Calculated properties

The (010) surface of SrAu2AgGe (space group Imm2) (9.0 Å film) was studied in AM05 (remark: doubtful: it includes the strain energy of another functional's geometry), where its surface energy equals 0.90 J/m². Within r2SCANh, Cd at the Sn position (Cd_Sn) in ilmenite-type ZnSnO₃ (Cd doping level: 7.14%) is found to have a calculated widest gap near the Fermi level of 1.804 eV, a calculated gap between filled and empty levels of 1.312 eV, a net spin moment of the cell of 2 μB and a largest spin moment on one atom of 0.251 μB. When undoped ZnSnO3 (R-3) is measured, the band gap is 3.7 eV (powder, optical absorption). VW₂GeSi₅ (space group I4mm) was studied in optB88-vdW, where its density of states within about 0.4 eV of the Fermi level equals 0.262 states/eV per atom. Within r²SCAN, a neutral Ni-on-Fe antisite in Fe2Pt3Ni3 (space group Pmmm) (32-atom cell) is found to have a density of states within about 0.4 eV of the Fermi level of 0.657 states/eV per atom, a spin polarisation near the Fermi level of -58.88 %, a net spin moment of the cell of 39.05 μB and a largest spin moment on one atom of 3.428 μB. Within PET-OMAD-S (machine-learned potential), Al substituting for Pb (next to 6 Te) in Pb7S2Te5 (space group P-1) (1 in 14) is found to have a substitution energy of 0.30 eV. Within optB88-vdW, Bi at the Nb position (Bi_Nb) in NbPd₂ (space group Immm) (1 of 9 replaced) (remark: doubtful: it includes the strain energy of another functional's geometry) is found to have a substitution energy of 2.10 eV. Bi at the Ge position (Bi_Ge) in BaZrGeO₅ (space group C2/c) (1 of 4 replaced) was studied in rev-vdW-DF2, where its calculated widest gap near the Fermi level equals 2.432 eV and its calculated gap between filled and empty levels equals 0.142 eV. Li at the Pd position (Li_Pd) in Pt₅Pd (space group P4/mmm) (1 of 4 replaced) was studied in r²SCAN, where its substitution energy equals -1.38 eV.